Fe3Ni2 [C2/m], -2.25% uniaxial strain along [001]; r2SCAN; density of states within about 0.2 eV of the Fermi level: 0.798 states/eV per atom; spin polarisation near the Fermi level: -68.45 %; largest spin moment on one atom: 2.763 μB; vs expt.: unstrained Fe0.6Ni0.4 (alloy, Fm-3m): ordered moment 2.44 μB (polycrystal, for Fe, 298 K, disordered, neutron scattering)
Ti3Sn [Pm-3m]; PBE; lattice constant a: 4.164 Å; density: 6.034 g/cm³; mean distance to the nearest neighbour: 2.944 Å; shortest distance from Ti to its first shell of neighbours: 2.944 Å; longest distance from Ti to its first shell of neighbours: 2.944 Å; vs expt.: Ti3Sn (P63/mmc): density 6 g/cm³
Cd2STe [Cm]; HSE06; theoretical smallest direct gap: 1.019 eV
ordered In<sub>0.5</sub>Ga<sub>1.5</sub>O<sub>3</sub> [Cm]; SCAN; theoretical band gap: 2.1 eV; vs expt.: In0.5Ga1.5O3 (alloy): band gap 4.55 eV (film)
PbAs2O6 [P-31m], on the lattice of HgAs2O6; PBEsol (remark: without LO-TO splitting); top optical phonon: 769 cm-1
GaAl<sub>2</sub>As<sub>2</sub>Sb [P3m1]; PET-OMAD-S (machine-learned potential); bulk modulus: 59 GPa
Al3P2As [Imm2], -1.5% uniaxial strain along [001]; PET-OMat-S (machine-learned potential); volume: 22 Å³/atom
AgSn<sub>2</sub>As<sub>2</sub> [R-3m]; r2SCAN; volume: 24 Å³/atom
ordered W<sub>0.5</sub>Mo<sub>0.5</sub>STe, free-standing 2D crystal; HSE06@PBE; electron affinity: 3.5 eV
In<sub>6</sub>As<sub>5</sub>Sb [P3m1]; PBEsol; bulk modulus: 53 GPa
La<sub>3</sub>Al<sub>3</sub>N<sub>2</sub>O<sub>6</sub> [Cm]; PBEsol+D3; theoretical smallest direct gap: 2.510 eV
BiOBr [Pnma]; PBEsol (remark: without LO-TO splitting); top optical phonon: 475 cm-1
natroxalate (NaCO2); PBEsol; lowest optical phonon at the zone centre (negative if imaginary): 56.31 cm⁻¹; mean electronic relative permittivity: 2.359; long-wavelength refractive index (mean over directions): 1.536; vs expt.: refractive index 1.524 (at 589 nm, middle principal value)
wurtzite gallium arsenide; GFN1-xTB (tight binding); lowest optical phonon at the zone centre (negative if imaginary): 46.76 cm⁻¹
LaTiRu<sub>2</sub>O<sub>6</sub> [R3]; MACE-MPA-0 (machine-learned potential); lowest optical phonon at the zone centre (negative if imaginary): 94.52 cm⁻¹
InAl [Cmmm]; PBE+SOC; density of states within about 0.2 eV of the Fermi level: 0.465 states/eV per atom; mean Fermi velocity: 14.50 10⁵ m/s
ScBi<sub>2</sub>FeO<sub>6</sub> [R3], biaxial ε<sub>∥</sub> = +2%, (0001) plane; PBEsol; strain normal to the (0001) plane: -1.595 %
TiMo<sub>5</sub> [P4/mmm], +1% strain applied along the [100] axis; CHGNet 0.3.0 (machine-learned potential); energy relative to the unstrained cell: 0.704 meV/atom; uniaxial stress, positive in tension: 1.352 GPa
dicobalt phosphide (Co<sub>2</sub>P) [Fm-3m], biaxial ε<sub>∥</sub> = +0.75%, (001) plane; PET-OMat-S (machine-learned potential); lowest optical phonon at the zone centre (negative if imaginary): 281.3 cm⁻¹
ordered Hg<sub>0.5</sub>Zn<sub>0.5</sub>S<sub>0.5</sub>Se<sub>0.5</sub> [R3m]; PBE; energy of formation: -0.4 eV/atom
Li3Ti8O16 [P-4m2]; PBEsol; theoretical band gap: 0.0 eV
Sc<sub>2</sub>In<sub>3</sub>AlN<sub>6</sub> [Fmmm]; r2SCAN; lattice constant a: 6.423 Å; lattice constant b: 9.037 Å; lattice constant c: 19.27 Å; density: 6.480 g/cm³; mean distance to the nearest neighbour: 2.191 Å; shortest distance from In to its first shell of neighbours: 2.259 Å
In2GaAlO6 [Cm]; PBE (remark: doubtful); hole mass (harmonic mean over directions): 4.074 m_e
CaCu<sub>5</sub> [P6/mmm]; MACE-MPA-0 (machine-learned potential); volume: 15 Å³/atom
HfTa<sub>2</sub>WC<sub>4</sub> [R3m]; r2SCAN; energy of formation: -0.6 eV/atom
ordered Sn<sub>0.5</sub>Ge<sub>1.5</sub>SiN<sub>4</sub> [Pm]; SevenNet-0 (machine-learned potential); energy of formation: -0.3 eV/atom
NbPt<sub>2</sub>S<sub>2</sub>Te<sub>4</sub> [P3m1]; PBE+D3(BJ); volume: 23 Å³/atom
KScZr2O6 [I-42m]; PBEsol; theoretical band gap: 3.1 eV
ordered Ba<sub>0.5</sub>Sr<sub>0.5</sub>TiO<sub>3</sub> [Pmm2]; PBE; lowest optical phonon at the zone centre (negative if imaginary): -97.76 cm⁻¹
gallium(III) oxide (Ga<sub>2</sub>O<sub>3</sub>) [R-3]; PBE; volume: 11 Å³/atom; vs expt.: Ga2O3 (C2/m): volume 10.44 Å³/atom (273 K, diffraction)
sodium indate (NaInO<sub>2</sub>) [R-3m]; PBE; lattice constant a: 3.286 Å; lattice constant c: 16.61 Å; density: 5.448 g/cm³; mean distance to the nearest neighbour: 2.295 Å; shortest distance from O to its first shell of neighbours: 2.237 Å; longest distance from O to its first shell of neighbours: 2.471 Å; vs expt.: a = 3.235 Å (rhombohedral delafossite, hexagonal setting)
Sr<sub>2</sub>HfSnO<sub>6</sub> [P4/mcc]; PBEsol; energy relative to the I4/m order: 5.489 meV/atom